CAM-B3LYP run on tetragonal GeLi₂PbS₄ [I4̄2m], on the r2SCAN structure finished: calculated least direct gap = 5.68 eV
revPBE run on zinc-blende indium monoantimonide finished: volume = 37.5 Å³ per atom [expt.: volume 34.12 Å³/atom (diffraction)]
r2SCAN+rVV10 run on zero-dimensional perovskite tetracesium lead hexabromide [R3̄c] finished: lattice constant a = 13.597 Å, lattice constant c = 17.244 Å [expt.: a = 13.73, c = 17.32 Å (trigonal, hexagonal setting, powder X-ray diffraction)]
r2SCAN0 run on orthorhombic CdCsGdSe₃ [Cmcm] finished: formation energy = -1.69 eV per atom
HSEsol run on chalcopyrite zinc tin diarsenide finished: lattice constant a = 5.825 Å, lattice constant c = 11.667 Å [expt.: a = 5.85, c = 11.7 Å]
AM05 run on CrSb2 [Pnnm] finished: lattice constant a = 5.966 Å, lattice constant b = 6.789 Å, lattice constant c = 3.229 Å [expt.: a = 6.025, b = 6.871, c = 3.271 Å (powder, X-ray diffraction, on the paper's own axes)]
r2SCANh run on tetragonal CuAs₂O₄ (copper(II) metaarsenite) [P4₂/mbc] finished: calculated band gap = 2.92 eV
r²SCAN run on tetragonal VMoO₅ (vanadyl molybdate) [P4/n] finished: cohesive energy = 5.80 eV per atom